{"formula": "cubic boron antimonide", "xc": "DFT-PBEsol", "bulk modulus B0 [GPa]": 106}
{"formula": "Ni2Ga2S4BrCl3", "case": "2D form", "xc": "DFT-r2SCAN", "near-Fermi-level density of states (DOS, window half-width ≈ 0.4 eV) [states/eV per atom]": 0.314, "maximum local spin moment [μ_B]": 0.173, "mixing energy relative to isostructural NiGaS2Br2 and NiGaS2Cl2 sheets [meV per atom]": -4.667}
{"formula": "ScAl3N4", "sg": "No. 156", "case": "Cd dopant on an Al site (site 1 of 3), 1/12 substitution", "xc": "HSE03", "remark": "doubtful", "total spin magnetic moment of the cell [μ_B]": 1}
{"formula": "InScAl2O6", "sg": "P21/c", "xc": "DFT-PBE", "average volume per atom [Å^3/atom]": 11}
{"formula": "(11-20) Mg2Zn2S3Se surface", "sg": "No. 156", "case": "5.9 Å thick film", "xc": "SevenNet-l3i5 (machine-learned potential)", "surface energy [J/m^2]": 0.5}
{"formula": "(110) PbSn4Se5 surface", "sg": "No. 139", "case": "6.0 Å thick film", "xc": "DFT-PBE", "remark": "doubtful: it includes the strain energy of another functional's geometry", "surface energy [J/m^2]": 0.1}
{"formula": "MgHg2S3", "sg": "P3m1", "case": "(11-20) surface, 6.2 Å film", "xc": "DFT-PBEsol", "calculated min. direct gap [eV]": 1.446}
{"formula": "In3GaTe2SeS", "sg": "Cm", "xc": "MACE-MPA-0+D3(BJ) (machine-learned potential)", "formation enthalpy [eV per atom]": -0.4}
{"formula": "nickel monosilicide (NiSi)", "sg": "No. 59", "case": "(001) surface plane, 4.7 Å thick film", "xc": "DFT-r2SCAN", "remark": "doubtful: it includes the strain energy of another functional's geometry", "surface energy [J/m^2]": 1.8}
{"formula": "(100) Nb2AsP surface", "sg": "No. 44", "case": "6.8 Å thick film", "xc": "WC", "near-Fermi-level density of states (DOS, window half-width ≈ 0.2 eV) [states/eV per atom]": 0.658}
{"formula": "SnGe7", "sg": "Pmm2", "case": "Bi substituting for Sn, 1 in 4", "xc": "DFT (LDA)", "cell length a [Å]": 4.072, "b-axis length [Å]": 13.29, "unit-cell parameter c [Å]": 7.072, "⟨d⟩ from the doped site to its 4 NNs [Å]": 2.694, "change in average atomic volume [%]": 1.239}
{"formula": "ScGaN2", "sg": "No. 166", "case": "Ti dopant on a Sc site, 1/7 substitution", "xc": "DFT-PBEsol", "remark": "doubtful", "total spin magnetic moment of the cell [μ_B]": 0.333, "maximum local spin moment [μ_B]": 0.129}
{"formula": "Cs2HF", "sg": "R-3m", "xc": "DFT-PBE", "calculated min. direct gap [eV]": 3.531}
{"formula": "B2 PtAl", "sg": "No. 221", "xc": "DFT-PBE", "formation enthalpy [eV per atom]": -0.9, "observed": "PtAl (P213): formation enthalpy = -47.95 kcal/mol (298 K)"}
{"formula": "LiNbO3-type ZnSnO3", "sg": "R3c", "case": "(11-20) surface, 8.0 Å film", "xc": "DFT (LDA)", "electron affinity χ [eV]": 6.2}
{"formula": "LaLuB12", "sg": "Fm-3m", "xc": "DFT-r2SCAN", "calculated band gap [eV]": 0.0}
{"formula": "(110) chalcopyrite copper aluminum diselenide surface", "case": "3.9 Å thick film", "xc": "HSE03", "calculated band gap [eV]": 3.3, "observed": "bulk CuAlSe2 (chalcopyrite, I-42d): band gap = 2.65 eV (110 K, direct)"}
{"formula": "HfZr3O8", "sg": "Pmm2", "case": "neutral Zr interstitial, 24-atom cell, from the pure elements", "xc": "PET-OMat-S (machine-learned potential)", "defect formation energy [eV]": 3.1}
{"formula": "(100) TiTaGe2Si2 surface", "sg": "No. 5", "case": "4.3 Å thick film", "xc": "PET-OMat-S (machine-learned potential)", "surface energy [J/m^2]": 1.4}
{"formula": "(010) B3N2P surface", "sg": "No. 8", "case": "8.0 Å thick film", "xc": "PBE+D3(BJ)", "WF [eV]": 5.5}
{"formula": "Cu2ZnSnSe2S2", "sg": "No. 1", "xc": "DFT-PBEsol", "formation enthalpy [eV per atom]": -0.4}
{"formula": "platinum disulfide (PtS2)", "sg": "No. 164", "case": "2D form, thickness of 2 layers", "xc": "DFT-HSE06", "E_vac − E_VBM [eV]": 6.0}
{"formula": "In2SbBi", "sg": "No. 99", "case": "2D form, 1L nanosheet", "xc": "PBE+D3(BJ)", "nearest-neighbor distance averaged over all atoms [Å]": 2.979, "thickness d from the bottommost to the topmost atom [Å]": 3.857, "cell length a [Å]": 4.589}
{"formula": "Sb4Se3Te3", "sg": "No. 6", "case": "neutral Se-on-Sb antisite defect (next to 4 Se and 2 Te), 40-atom supercell, referenced to the pure elements", "xc": "vdW-DF-cx", "remark": "doubtful: it includes the strain energy of another functional's geometry", "defect formation energy [eV]": 1.1}
{"formula": "Ge3Si3N8", "sg": "No. 9", "xc": "MACE-MPA-0 (machine-learned potential)", "G_VRH [GPa]": 100.8, "Young's modulus (Voigt–Reuss–Hill average) [GPa]": 255.6, "Hill-averaged Poisson ratio": 0.268, "Vickers hardness HV from an empirical formula [GPa]": 15.22}
{"formula": "Al2InNP2", "sg": "No. 6", "xc": "DFT-r2SCAN", "electron effective mass [m_0]": 0.19}
{"formula": "PtNi3Si4", "sg": "No. 6", "case": "neutral Pt-on-Ni antisite defect (site 3 of 3), 32-atom supercell, referenced to the pure elements", "xc": "MACE-MPA-0 (machine-learned potential)", "defect formation energy [eV]": -0.2}
{"formula": "vacancy-ordered double perovskite cesium hexachlorostannate", "xc": "DFT-PBEsol", "average volume per atom [Å^3/atom]": 31, "observed": "volume = 30.78 Å³/atom (diffraction)"}
{"formula": "TaP", "sg": "I41md", "case": "(110) surface, 5.9 Å film", "xc": "DFT-PBEsol", "nearest-neighbor distance averaged over all atoms [Å]": 2.457, "distance between the top and bottom atomic planes of the slab [Å]": 4.865, "shortest interatomic distance [Å]": 2.354}
{"formula": "LiZnSb", "sg": "Pmmn", "case": "under +0.5% of biaxial strain in the (100) plane", "xc": "DFT-PBE", "cell length a [Å]": 4.298, "b-axis length [Å]": 4.329, "unit-cell parameter c [Å]": 6.815}
{"formula": "Fe5Co2Ni3", "sg": "No. 10", "xc": "DFT-PBE", "near-Fermi-level density of states (DOS, window half-width ≈ 0.4 eV) [states/eV per atom]": 1.021, "spin polarisation near the Fermi level [%]": -22.15, "maximum local spin moment [μ_B]": 2.511}
{"formula": "NaCrSe2", "sg": "R-3m", "case": "(11-20) surface, 3.7 Å film", "xc": "DFT-r2SCAN", "maximum local spin moment [μ_B]": 2.940}